Calculated properties

rock-salt AlP (Fm-3m)
functional: DFT-HSE06
remark: without LO-TO splitting
ω$_{max}$(Γ): 225 cm⁻¹
experiment: AlP (F-43m): zone-centre TO phonon = 54.6 meV (300 K)

YZrZn$_6$ (No. 187)
functional: DFT-PBEsol
remark: without LO-TO splitting
ω$_{max}$(Γ): 227 cm⁻¹

Al6P5As (C222)
functional: DFT-r2SCAN
remark: without LO-TO splitting
ω$_{max}$(Γ): 455 cm⁻¹

Ba$_2$SnO$_4$ (No. 70)
functional: DFT-r2SCAN
remark: without LO-TO splitting
ω$_{max}$(Γ): 663 cm⁻¹

magnetite (Fe$_3$O$_4$)
functional: DFT-PBEsol
remark: doubtful; without LO-TO splitting
ω$_{max}$(Γ): 625 cm⁻¹
experiment: highest zone-centre phonon = 667 cm⁻¹ (magnetite (inverse spinel), micro-Raman)

Ga3AlN3As (P3m1)
functional: DFT-PBEsol
remark: without LO-TO splitting
ω$_{max}$(Γ): 621 cm⁻¹

TaTiRu3 (Cmcm)
functional: PET-MAD-S 1.6 (machine-learned potential)
remark: without LO-TO splitting
ω$_{max}$(Γ): 282 cm⁻¹

Cs$_3$Ag$_3$As$_2$ (No. 166)
functional: PET-OMAD-S (machine-learned potential)
remark: without LO-TO splitting
ω$_{max}$(Γ): 230 cm⁻¹

BaLaPd$_2$P$_2$ (No. 164), P = 1.5 GPa
functional: DFT-HSE06
remark: without LO-TO splitting
ω$_{max}$(Γ): 273 cm⁻¹

In$_2$Al$_2$PAs$_3$ (No. 156), biaxial ε$_∥$ = -1.2%, (10$\bar{1}$0) plane
functional: DFT-r2SCAN
remark: without LO-TO splitting
ω$_{max}$(Γ): 437 cm⁻¹

BeHgSn$_2$As$_4$ (No. 82)
functional: PET-OMat-S+D3(BJ) (machine-learned potential)
remark: without LO-TO splitting
ω$_{max}$(Γ): 499 cm⁻¹

Hg$_6$Se$_2$Te$_3$S (No. 5)
functional: DFT-PBEsol
remark: without LO-TO splitting
ω$_{max}$(Γ): 270 cm⁻¹

AgBO$_2$ (No. 122)
functional: MACE-MPA-0 (machine-learned potential)
remark: without LO-TO splitting
ω$_{max}$(Γ): 938 cm⁻¹

CdZn$_3$Te$_4$ (No. 215)
functional: DFT-HSE06
remark: without LO-TO splitting
ω$_{max}$(Γ): 172 cm⁻¹

Sr$_3$Sc$_2$Li$_2$O$_5$Se$_2$ (No. 139)
functional: DFT-r2SCAN
remark: without LO-TO splitting
ω$_{max}$(Γ): 760 cm⁻¹

MgLa$_2$SnO$_6$ (No. 148)
functional: B3LYP
remark: without LO-TO splitting
ω$_{max}$(Γ): 662 cm⁻¹
experiment: MgLa2SnO6 (P21/c): highest zone-centre phonon = 668.6 cm⁻¹ (powder, Raman)

TiNi$_2$Si$_2$ (No. 139), P = 10 GPa
functional: DFT-r2SCAN
remark: without LO-TO splitting
ω$_{max}$(Γ): 602 cm⁻¹

Al4As3Sb (P-4m2)
functional: DFT-PBEsol
remark: without LO-TO splitting
ω$_{max}$(Γ): 371 cm⁻¹

CdIn4As4S (R3m)
functional: DFT-r2SCAN
remark: without LO-TO splitting
ω$_{max}$(Γ): 304 cm⁻¹

Hg5SSeTe3 (R3m), under uniaxial strain of +2% in the [0001] direction, other dimensions fixed
functional: SevenNet-l3i5 (machine-learned potential)
remark: without LO-TO splitting
ω$_{max}$(Γ): 215 cm⁻¹

2H-AuAlO$_2$
functional: DFT-r2SCAN
remark: without LO-TO splitting
ω$_{max}$(Γ): 798 cm⁻¹

In$_4$Se$_3$S (No. 160), P = 2 GPa
functional: r²SCAN+D3(BJ)
remark: without LO-TO splitting
ω$_{max}$(Γ): 278 cm⁻¹

NbTa$_3$ (No. 71), P = 8 GPa
functional: DFT-PBEsol
remark: without LO-TO splitting
ω$_{max}$(Γ): 203 cm⁻¹

YLaSi$_2$ (No. 38)
functional: HSE12
remark: without LO-TO splitting
ω$_{max}$(Γ): 328 cm⁻¹

Y2AlSi2 (Immm)
functional: DFT-PBEsol
remark: without LO-TO splitting
ω$_{max}$(Γ): 373 cm⁻¹

HgBe$_4$STe$_4$ (No. 160)
functional: DFT-r2SCAN
remark: without LO-TO splitting
ω$_{max}$(Γ): 590 cm⁻¹

Fr$_3$ScF$_6$ (No. 87)
functional: DFT-r2SCAN
remark: without LO-TO splitting
ω$_{max}$(Γ): 490 cm⁻¹

In$_2$Te (No. 164)
functional: DFT-r2SCAN
remark: without LO-TO splitting
ω$_{max}$(Γ): 107 cm⁻¹

Cu2InAlS4 (I-42m), -4.5% uniaxial strain along [001], other dimensions held
functional: DFT-HSE06
remark: without LO-TO splitting
ω$_{max}$(Γ): 475 cm⁻¹

Ga$_3$NSb$_2$ (No. 119)
functional: DFT-PBEsol
remark: without LO-TO splitting
ω$_{max}$(Γ): 362 cm⁻¹

CdTe, sheared by +4.5% between the [001] and [110] axes
functional: PET-OMat-S (machine-learned potential)
remark: without LO-TO splitting
ω$_{max}$(Γ): 132 cm⁻¹
experiment: unstrained CdTe (F-43m): highest zone-centre phonon = 141 cm⁻¹ (Raman scattering)

Sn$_6$STe$_5$ (No. 164), P = 3 GPa
functional: PET-OMat-S (machine-learned potential)
remark: without LO-TO splitting
ω$_{max}$(Γ): 194 cm⁻¹